First-principles data

Crystal & Space group & System & Method & Volume [Å³ per atom] & experimental value \\
\hline
SiC & Imm2 & - & PET-MAD-S 1.6 (machine-learned potential) & 11.2 & SiC (R3m): volume 10.36 Å³/atom (diffraction) \\
B3 ZnO & - & (111) in-plane biaxial strain of -3% & PET-MAD-S 1.6+D3(BJ) (machine-learned potential) & 11.3 & unstrained ZnO (P63mc): volume 11.90 Å³/atom (298 K, diffraction) \\
ordered Sn$_{0.25}$Ge$_{0.75}$O$_2$ & #71 & - & GGA-PBE & 10.5 & - \\
NaPF$_6$ & #225 & - & vdW-DF-C09 & 14.3 & volume 13.79 Å³/atom (diffraction) \\
L12 ScAl$_3$ & - & (110) in-plane biaxial strain of -4.5% & revPBE & 16.4 & - \\
ordered Hf$_{0.5}$Ti$_{0.5}$N & #123 & - & LDA & 10.2 & - \\
ZnSe & - & (001) in-plane biaxial strain of +1.5% & Stillinger-Weber (force field) & 23.1 & unstrained ZnSe (F-43m): volume 22.76 Å³/atom (diffraction) \\
gray antimony (Sb) & - & (10$\bar{1}$0) in-plane biaxial strain of -2% & PET-OMAD-S (machine-learned potential) & 29.0 & unstrained Sb (R-3m): volume 30.14 Å³/atom (diffraction) \\
KI & Fm-3m & at 2 GPa & MS2 & 39.4 & KI (Fm-3m) at ambient pressure: volume 43.78 Å³/atom (diffraction) \\
alpha-Zr & #194 & pressure: 4 GPa & r²SCAN & 22.6 & Zr (P63/mmc) at ambient pressure: volume 23.28 Å³/atom (diffraction) \\
NbWAlC & #186 & - & r²SCAN & 13.8 & - \\
WC-type MoP & - & - & r²SCAN & 14.4 & volume 14.35 Å³/atom (diffraction) \\
AlBP$_2$ & #156 & uniaxial strain ε = +3% along [1$\bar{1}$00] & LDA & 15.8 & - \\
hexagonal ReB$_2$ & - & uniaxial strain ε = -0.5% along [0001] & r²SCAN & 9.0 & unstrained ReB2 (P63/mmc): volume 9.08 Å³/atom (diffraction) \\
Pd & - & - & LDA & 14.2 & volume 14.71 Å³/atom (diffraction) \\
L12 ScPt$_3$ & - & - & LDA & 15.1 & volume 15.50 Å³/atom (diffraction) \\
Ti$_2$CuGa & #123 & - & PET-OMAD-S (machine-learned potential) & 14.4 & - \\
Hf2CN & R-3m & - & GGA-PBEsol & 11.8 & - \\
vacancy-ordered double perovskite Rb$_2$SnCl$_6$ & #225 & pressure: 1 GPa & GGA-PBEsol & 26.7 & Rb2SnCl6 (Fm-3m) at ambient pressure: volume 28.94 Å³/atom (diffraction) \\
V$_3$NbN$_4$ & #123 & - & GGA-PBEsol & 9.1 & - \\
α-quartz SiO$_2$ & - & - & Tersoff (force field) & 13.7 & volume 12.55 Å³/atom (diffraction) \\
Sn2GeSi & P-4m2 & - & LDA & 26.5 & - \\
B1 RbCl & - & - & PBEsol+D3(BJ) & 32.8 & volume 35.60 Å³/atom (diffraction) \\
CdTe & - & (001) in-plane biaxial strain of -1% & Stillinger-Weber (force field) & 34.0 & unstrained CdTe (F-43m): volume 34.01 Å³/atom (diffraction) \\
rock-salt HfC & Fm-3m & at 8 GPa & GGA-PBEsol & 11.9 & - \\
CaAlSiH & #156 & (0001) in-plane biaxial strain of -2% & PBEsol+D3 & 16.2 & - \\
aurostibite (AuSb$_2$) & - & pressure: 4 GPa & GGA-PBEsol & 23.7 & AuSb2 (Pa-3) at ambient pressure: volume 24.60 Å³/atom (diffraction) \\
bcc Li & - & starting from the I$\bar{4}$3d structure & LDA & 18.5 & volume 21.63 Å³/atom (293 K, diffraction) \\
ordered Hf$_{0.25}$Ti$_{0.75}$N & #123 & - & GGA-PBEsol & 9.9 & - \\
HfMoCN & #156 & - & GGA-PBE & 11.2 & - \\
rock-salt SrSe & Fm-3m & - & GGA-PBEsol & 29.9 & volume 30.23 Å³/atom (diffraction) \\
GaAlN2 & R3m & -0.5% uniaxial strain along [1-100] & GGA-PBEsol & 10.9 & - \\